Within HSE, ZnThTeO6 in #149 is found to have a calculated lowest direct bandgap of 4.85 eV.
(111)-oriented diamond with surface coverages of ⅓ OH and ⅔ H under an applied strain of −2% was studied in VASP (HSE06), where its IE equals 4.36 eV.
Ag3Pd/Pd(111) at 180 °C and 10000 Pa was studied in our DFT code (PBE) (remark: counted from water less hydrogen), where its ΔE_O equals 1.96 eV.
Within HSE, Li2ThTe3 in #12 is found to have a calculated E_gap of 1.85 eV.
Within our DFT code (r²SCAN), GaSb:Ge (N_Ge = 10^18.1 cm⁻³, T_growth = 520 °C, anion share = 0.5) (remark: in holes, at the solubility limit) is found to have a common logarithm of the doping limit per cubic centimetre of 20.27.
Within r²SCAN, Ge: germanium with 2 C and 1 N added, and 4 Ge removed, in charge state −1, structure 7f9fb6 is found to have an energy referenced to the starting point of -0.64 eV.
Within r²SCAN, CaYS2 in P4/nmm is found to have a volume per atom of 21.9 A^3/atom.
Experimentally, CaCN2 (R-3m) has a volume of 14.54 Å³/atom (diffraction). calcium carbodiimide (CaCN2) in #166 was studied in r²SCAN, where its volume per atom equals 14.5 A^3/atom.
Interstitial H in Y3Ni2In in Amm2 was studied in GGA-PBE, where its binding energy Eb of one inserted H atom equals 0.85 eV, its effective volume of one added hydrogen atom equals 1.2 Å³ and its H-induced change in net cell magnetic moment (one atom added) equals 0.00 μ_B.
Within r²SCAN, TbNiSi3 in #65 is found to have a mass per unit volume of 6.16 g/cm^3, a decomposition energy ΔEd (compound minus competing phases) of -11 meV/atom and a density of states at the Fermi level of 0.24 per eV per atom.
Within GGA-PBE, RaRh2Si2 in #139 is found to have a magnetization M of 0.00 μB per atom.
fluorite-type niobium dihydride was studied in GGA-PBE, where its heat of formation equals -0.24 eV atom⁻¹.
Within r²SCAN+rVV10, a (301)-oriented Cs2PdBr4F2 surface in #139 is found to have a surface energy σ of 0.19 J/m².
0.8 µm of Al3GaP4, doped to 1e15 cm⁻³ was studied in VASP (PBE), where its BV equals 44.3 V, its drift velocity of electrons at breakdown equals 0.727 10⁷ cm/s and its field at which a hole creates 10⁴ electron–hole pairs per centimetre travelled equals 0.573 MV/cm.
Within HSE06, with the vacuum from r²SCAN+rVV10, the (101) surface of Zn2SbI in I-42d is found to have an ionization energy (HSE06) of 5.51 eV and an electron affinity (EA) from the HSE06 hybrid functional of 3.45 eV.
A (10-10) slab of caesium magnesium chloride (CsMgCl3) in #194 was studied in band alignment in G0W0 (on r²SCAN's bands), where its E_vac − E_VBM at the G0W0 level equals 8.49 eV and its E_vac − E_CBM (G0W0, most stable face) equals -0.10 eV.
Within r²SCAN+rVV10, B2 LiMg in Pm-3m (face: (1 0 0)) is found to have a {100} Wulff area fraction of 26 %.
BaPbP in #129 was studied in r²SCAN, where its magnetization M equals 0.00 μB per atom.
Na4B2O5 in #15 was studied in r²SCAN, where its calculated lowest direct bandgap equals 3.72 eV.
Within r²SCAN, Li2MgO2 in #164 is found to have a heat of formation of -2.35 eV atom⁻¹.
Within r²SCAN, NaBH3 in C2/c is found to have a calculated E_gap of 4.85 eV.
Within r²SCAN, BaPtTl in P4/nmm is found to have a magnetization M of 0.00 μB per atom.
Within PBEsol with the dimer method, In knocked out of InAs at −2.3% strain is found to have a barrier height for the return path of 0.536 eV.
10^18.5 cm⁻³ Cd-doped CuInSe2 from growth at 550 °C, Cu share 1 and anion share 1 was studied in VASP (PBEsol), where its log₁₀(p/cm⁻³) equals 20.83, its acceptor ionization energy equals 0.0386 eV and its dopant supersaturation equals -0.507 eV.
Within our DFT code (PBEsol), Si: the Si(001) surface with 1 C, 1 Ge and 1 H added, structure f5deb3 is found to have an energy referenced to the starting point of -0.34 eV.
As measured, ZnO (P63mc) has a formation enthalpy of -348.11 kJ/mol (298 K). zinc monoxide (ZnO) in #136 was studied in r²SCAN, where its heat of formation equals -1.60 eV atom⁻¹.
HoSF in P4/nmm was studied in HSE (remark: 4f levels left out), where its calculated E_gap equals 2.12 eV.
MgAl2As2 in R-3m was studied in r²SCAN, where its volume per atom equals 21.4 A^3/atom.
Within HSE06 defect energies with mass action, niobium-doped WS2 containing 40 mol% MoS2, with a dopant concentration of 10^20.55 cm⁻³, after growth in 10^−2 bar of hydrogen at 1100 °C and anion share 0.85 followed by annealing at 500 °C (remark: hydrogen from H2 or its compound with the anion, whichever gives it the lower chemical potential) is found to have a log₁₀(p/cm⁻³) of 20.55, a log₁₀(solubility/cm⁻³) of 20.68 and a dopant supersaturation of -0.0945 eV.
The (001) surface of Mo2N in I41/amd was studied in r²SCAN, where its surface energy σ equals 1.96 J/m².
Within a hybrid's calculation of manganese's light (HSE06 ΔSCF on r²SCAN+U's structure, scaled to measurement), Sr2ZnF6 in #68 is found to have a luminescence energy of divalent manganese of 2.24 eV.
Within r²SCAN, a (001)-oriented CaHf2Pt2 surface in #139 is found to have a surface energy σ of 1.01 J/m².